c-HfO2 by LDA => shear modulus (Hill average) 127.6 GPa, Young's modulus (Hill average) 333.8 GPa, elastic constant C11 624.3 GPa, elastic constant C12 123.0 GPa, elastic constant C44 78.21 GPa; vs measured: HfO2 (P21/c): shear modulus 109.2 GPa (powder, sonic resonance at room temperature); HfO2 (monoclinic, P21/c): Young's modulus 246 GPa (ceramic, 298 K)
ordered In0.4Ga0.2Al0.4As in R3m, No. 160 by PBEsol => theoretical smallest direct gap 0.171 eV
ordered ZnTe0.5Se0.5 in P-4m2, No. 115, -1% biaxial strain in the (100) plane by RPBE => theoretical band gap 0.96 eV; vs measured: unstrained ZnTe0.5Se0.5 (alloy, F-43m): band gap 2.3 eV
cubic Laves phase Co2Nb, -1.5% biaxial strain in the (110) plane by PBE => volume 12.4 Å³/atom; vs measured: unstrained Co2Nb (Fd-3m): volume 12.95 Å³/atom (diffraction)
ordered PbZr0.5Ti0.5O3 in R3m, No. 160 by LDA => theoretical band gap 2.52 eV
ordered HfS0.5Se1.5 in P3m1, No. 156 by MACE-MPA-0+D3(BJ) (machine-learned potential) => elastic constant C44 10.73 GPa, Poisson's ratio (Hill average) 0.206
VSe2 in P-3m1, No. 164 by r²SCAN => density of states within about 0.4 eV of the Fermi level 0.499 states/eV per atom, largest spin moment on one atom 1.116 μB
Zn2PH in P-6m2, No. 187, at 2 GPa by r²SCAN => lattice constant a 3.950 Å, lattice constant c 4.617 Å, density 4.331 g/cm³, mean distance to the nearest neighbour 2.281 Å, shortest distance from P to its first shell of neighbours 2.281 Å, longest distance from P to its first shell of neighbours 2.309 Å